compound, space group, functional, remark, result, expt.
rhombohedral LiSbS3, "R3c, no. 161", DFT (r2SCAN), -, ρ 3.697 g/cm³; ⟨dNN⟩ 2.482 angstrom; lattice constant a 6.395 angstrom; c-axis lattice parameter 17.11 angstrom; average Sb-site bond length (3 nearest neighbors) 2.470 angstrom, -
rhombohedral Ir4GeSi3, "R3, no. 146", DFT (PBEsol), -, ρ 14.21 g/cm³; ⟨dNN⟩ 2.479 angstrom; lattice constant a 6.717 angstrom; c-axis lattice parameter 8.306 angstrom; average Ir-site bond length (13 nearest neighbors) 2.743 angstrom, -
monoclinic Be5CoO6, "Cm, no. 8", DFT (LDA), not the ground state, ρ 3.783 g/cm³; ⟨dNN⟩ 1.643 angstrom; lattice constant a 10.13 angstrom; lattice constant b 2.702 angstrom; c-axis lattice parameter 6.647 angstrom; conventional-cell β 105.2 deg, -
hexagonal Li2CuNbO4, "P-6m2, no. 187", DFT (PBEsol), -, ρ 4.294 g/cm³; ⟨dNN⟩ 1.957 angstrom; lattice constant a 3.384 angstrom; c-axis lattice parameter 9.137 angstrom; average Li-site bond length (3 nearest neighbors) 2.048 angstrom, -
Ga2Al3N4As, R3m, DFT (PBE), -, ρ 4.489 g/cm³; ⟨dNN⟩ 1.980 angstrom; lattice constant a 3.252 angstrom; c-axis lattice parameter 42.56 angstrom; average N-site bond length (4 nearest neighbors) 1.966 angstrom, -
rhombohedral Sn2C5Si, "R3m, no. 160", DFT (r2SCAN), -, ρ 5.441 g/cm³; ⟨dNN⟩ 1.776 angstrom; lattice constant a 3.247 angstrom; c-axis lattice parameter 32.65 angstrom; average C-site bond length (4 nearest neighbors) 1.925 angstrom, -
tetragonal NaLaBi, "I4/mmm, no. 139", DFT (PBE), -, ρ 5.604 g/cm³; ⟨dNN⟩ 3.296 angstrom; lattice constant a 5.032 angstrom; c-axis lattice parameter 17.36 angstrom; average Na-site bond length (13 nearest neighbors) 3.936 angstrom, -
Mo3TiS5Se3, P3m1, rVV10, -, ρ 5.167 g/cm³; ⟨dNN⟩ 2.479 angstrom; lattice constant a 3.351 angstrom; c-axis lattice parameter 24.22 angstrom; average Mo-site bond length (6 nearest neighbors) 2.504 angstrom, -
CaSn2ZnS4, P4mm, rev-vdW-DF2, -, ρ 4.253 g/cm³; ⟨dNN⟩ 2.621 angstrom; lattice constant a 4.861 angstrom; c-axis lattice parameter 7.784 angstrom; avg. 1NN shell distance (S site) 2.640 angstrom, -
HfTiNbRuN4, P2/m, DFT (PBEsol), -, ρ 9.629 g/cm³; ⟨dNN⟩ 2.149 angstrom; lattice constant a 5.219 angstrom; lattice constant b 3.120 angstrom; c-axis lattice parameter 5.359 angstrom; conventional-cell β 109.7 deg, -
ZrV3N4, Cmmm, DFT (PBE), not the ground state; doubtful, ρ 6.428 g/cm³; ⟨dNN⟩ 2.098 angstrom; lattice constant a 5.997 angstrom; lattice constant b 8.553 angstrom; c-axis lattice parameter 3.023 angstrom; average V-site bond length (6 nearest neighbors) 2.111 angstrom, -
rhombohedral C7Si3, "R3m, no. 160", DFT (PBEsol), -, ρ 3.240 g/cm³; ⟨dNN⟩ 1.639 angstrom; lattice constant a 2.876 angstrom; c-axis lattice parameter 36.13 angstrom; average C-site bond length (4 nearest neighbors) 1.722 angstrom, -
cubic SrMgFeH6, "F-43m, no. 216", DFT (PBEsol), -, ρ 3.517 g/cm³; ⟨dNN⟩ 1.772 angstrom; lattice constant a 6.898 angstrom; average Sr-site bond length (12 nearest neighbors) 2.443 angstrom, -
orthorhombic NiP (nickel monophosphide), "Cmcm, no. 63", DFT (PBEsol), -, ρ 6.305 g/cm³; ⟨dNN⟩ 2.265 angstrom; lattice constant a 3.180 angstrom; lattice constant b 9.364 angstrom; c-axis lattice parameter 3.173 angstrom; average P-site bond length (2 nearest neighbors) 2.282 angstrom, -
WReS2Se2, P-6m2, PBE+D3(BJ), -, ρ 8.738 g/cm³; ⟨dNN⟩ 2.463 angstrom; lattice constant a 3.265 angstrom; c-axis lattice parameter 12.19 angstrom; average W-site bond length (6 nearest neighbors) 2.534 angstrom, -
tetragonal Cu3Se2, "P4mm, no. 99", DFT (r2SCAN), -, ρ 6.904 g/cm³; ⟨dNN⟩ 2.440 angstrom; lattice constant a 3.826 angstrom; c-axis lattice parameter 5.727 angstrom; avg. 1NN shell distance (Se site) 2.546 angstrom, "Cu3Se2 (umangite, tetragonal, P-421m): density = 6.604 g/cm³ (298 K, natural mineral)"
InAlN2, P3m1, DFT (PBEsol), -, ρ 5.457 g/cm³; ⟨dNN⟩ 1.955 angstrom; lattice constant a 3.307 angstrom; c-axis lattice parameter 5.455 angstrom; average In-site bond length (4 nearest neighbors) 2.117 angstrom, -
IrNiGe2, Pmn21, DFT (PBEsol), -, ρ 11.39 g/cm³; ⟨dNN⟩ 2.404 angstrom; lattice constant a 3.585 angstrom; lattice constant b 5.331 angstrom; c-axis lattice parameter 6.041 angstrom; average Ir-site bond length (10 nearest neighbors) 2.633 angstrom, -
trigonal BAlAs2, "P3m1, no. 156", DFT (PBEsol), -, ρ 4.300 g/cm³; ⟨dNN⟩ 2.183 angstrom; lattice constant a 3.660 angstrom; c-axis lattice parameter 6.245 angstrom; average B-site bond length (4 nearest neighbors) 2.180 angstrom, -
Ti, P6/mmm, DFT (PBEsol), -, ρ 4.850 g/cm³; ⟨dNN⟩ 2.666 angstrom; lattice constant a 4.506 angstrom; c-axis lattice parameter 2.796 angstrom; d_min(Ti–any atom) 2.602 angstrom, "a = 4.627, c = 2.83 Å (polycrystal, X-ray diffraction); Ti (α, hexagonal close-packed, P63/mmc): density = 4.51 g/cm³ (298 K)"
CuNi2O3, Cmcm, DFT (PBE), -, ρ 6.642 g/cm³; ⟨dNN⟩ 2.053 angstrom; lattice constant a 4.131 angstrom; lattice constant b 13.50 angstrom; c-axis lattice parameter 4.104 angstrom, -
monoclinic Mg3Pb3S4Se2, "Cm, no. 8", DFT (PBEsol), -, ρ 6.001 g/cm³; ⟨dNN⟩ 2.710 angstrom; lattice constant a 13.24 angstrom; lattice constant b 3.936 angstrom; c-axis lattice parameter 11.45 angstrom; conventional-cell β 114.5 deg, -
cubic Mn3AlC, "Pm-3m, no. 221", DFT (PBE), -, ρ 6.168 g/cm³; ⟨dNN⟩ 2.057 angstrom; lattice constant a 3.800 angstrom; average Al-site bond length (12 nearest neighbors) 2.687 angstrom, "a = 3.869 Å (powder, X-ray diffraction)"
Heusler LiAg2In, Fm-3m, DFT (PBEsol), -, ρ 8.140 g/cm³; ⟨dNN⟩ 2.817 angstrom; lattice constant a 6.506 angstrom; average In-site bond length (8 nearest neighbors) 2.817 angstrom, a = 6.57 Å (diffraction)